Computed values

- MgAl2Te2S2 (R-3m): r²SCAN+rVV10 net magnetic moment 0.0 μB per atom
- TiCo7 (P-6m2): r2SCAN meta-GGA net magnetic moment 1.2 μB per atom
- ScNb2O6 (P21/c): r²SCAN+DMFT at 600 K magnetic ions' share of the states at the poorer edge of the gap by DMFT, taken as 0 if there is no gap or a wide band sets it 0.00 %
- In3CrF6 (R-3), (01-12) surface: r²SCAN+U surface energy 0.1 J/m²
- NaCa3Fe3AlSi8O24 (P1): r²SCAN+U (remark: the magnetic order is undecided) largest atomic moment 3.49 μB, magnetisation 0.11 T, lead of parallel spins over the best other order -1 meV per magnetic atom
- bismuth nickel oxide (BiNiO4) (I4_1md): HSE06 hybrid DFT largest atomic moment 1.00 μB, magnetisation 0.17 T, lead of parallel spins over the best other order 12 meV per magnetic atom
- strontium zirconium oxide (Sr3Zr2O7) (Cmc2_1): r2SCAN meta-GGA volume 15 Å³ per atom
- scheelite-type CaZnF4: r2SCAN meta-GGA net magnetic moment 0.0 μB per atom
- K3NS2O6·H2O (P-1): diffusion Monte Carlo on cohesion (with LDA's fixed nodes) cohesive energy by diffusion Monte Carlo 3.99 eV per atom
- Ca3Al2P4 (C2/c): r2SCAN meta-GGA shear modulus 39 GPa, Young's modulus 98 GPa
- ZnAlON (Pca2_1): HSE06 hybrid DFT computed band gap 3.7 eV
- intermetallic Y3CoAl3 (C2/m): r2SCAN meta-GGA volume 22 Å³ per atom
- rock-salt barium polonide: AFQMC on cohesion (against r²SCAN) correction by AFQMC to the cohesive energy 0.06 eV per atom
- CaAl12Si4O27 (P-3): r²SCAN+rVV10 computed band gap 6.5 eV
- intermetallic ZrMn6Ga2Sn4 (P6/mmm): r²SCAN+DMFT at 600 K with a fixed double counting magnetic ions' share of the states at the poorer edge of the gap by DMFT, taken as 0 if there is no gap or a wide band sets it 0.00 %
- wurtzite cadmium(II) telluride (P6_3mc): r2SCAN meta-GGA volume 35 Å³ per atom [lab value: CdTe (F-43m): volume = 34.01 Å³/atom (diffraction)]